Calculated properties

| compound | symmetry | case | theory | remark | result | measured |
|---|---|---|---|---|---|---|
| SrMg3SiN4 | I4_1/a | - | SCAN | - | mean atomic volume 12.4 Å³ per atom | volume = 12.40 Å³/atom (293 K, diffraction) |
| rock-salt PbSe | Fm-3m | - | PET-OMat, harmonic, on a structure that the potential relaxed and DFT didn't | - | ωTO(Γ) 26.9 1/cm | zone-centre TO phonon = 44 cm⁻¹ (NaCl type, 77 K) |
| delta-Y2S3 | - | - | SCAN | - | enthalpy of formation -2.41 eV atom⁻¹ | formation enthalpy = -1180 kJ/mol (298 K) |
| Heusler Rh2MnSn | - | - | DFT (PBEsol) | - | enthalpy of formation -0.38 eV atom⁻¹ | - |
| AlB2-type MnB2 | P6/mmm | - | RPBE | - | longitudinal wave velocity vl 8.89 km s⁻¹; transverse acoustic velocity 5.42 km s⁻¹; Debye temp. 885 K | Debye temperature = 630 K (calorimetric, low-temperature heat capacity) |
| ZnTe | F-43m | on the r2SCAN+rVV10 structure | LC-ωPBE | - | calculated Eg (direct) 6.73 eV | band gap = 2.2 eV (cubic, 298 K) |
| rock-salt PrAs | - | - | optB88-vdW | - | enthalpy of formation -1.58 eV atom⁻¹ | formation enthalpy = -73.4 kcal/mol (NaCl structure) |
| monoclinic Fe4Al13 | - | - | BLYP | - | site-resolved spin magnetic moment of Fe 0.00 Bohr magnetons | - |
| olivine-type LiNiPO4 | - | - | DFT-LDA | - | NAC-corrected ω_max at Γ 1135 1/cm | - |
| orthorhombic CrAs | - | - | r2SCAN meta-GGA | - | mean atomic volume 16.7 Å³ per atom | volume = 15.57 Å³/atom (diffraction) |
| ilmenite-type CoTiO3 | - | - | r2SCAN meta-GGA | - | unit-cell parameter a 5.052 Å; unit-cell edge length c 13.833 Å | a = 5.044, c = 13.961 Å (ilmenite) |
| rock-salt NaBr | Fm-3m | on the r2SCAN+rVV10 structure | HSE06 hybrid DFT | on the structure from r²SCAN+rVV10 | high-frequency dielectric constant 2.74 | electronic permittivity = 2.62 (NaCl structure, square of refractive index) |
| GdNi | Cmcm | - | DFT (PBE) | - | enthalpy of formation -0.41 eV atom⁻¹ | formation enthalpy = -60.6 kJ/mol, or -0.314 eV/atom (powder, direct synthesis calorimetry) |
| Rb2AgVS4 | Fddd | - | rVV10 | - | mean atomic volume 27.8 Å³ per atom | volume = 28.16 Å³/atom (diffraction) |
| PbAlO(BO3) | Pnma | - | HSE06 hybrid DFT | - | mean atomic volume 11.7 Å³ per atom | volume = 11.33 Å³/atom (diffraction) |
| alpha-Tb | - | - | PBE+D3 | - | unit-cell parameter a 3.570 Å; unit-cell edge length c 5.604 Å | a = 3.601, c = 5.694 Å |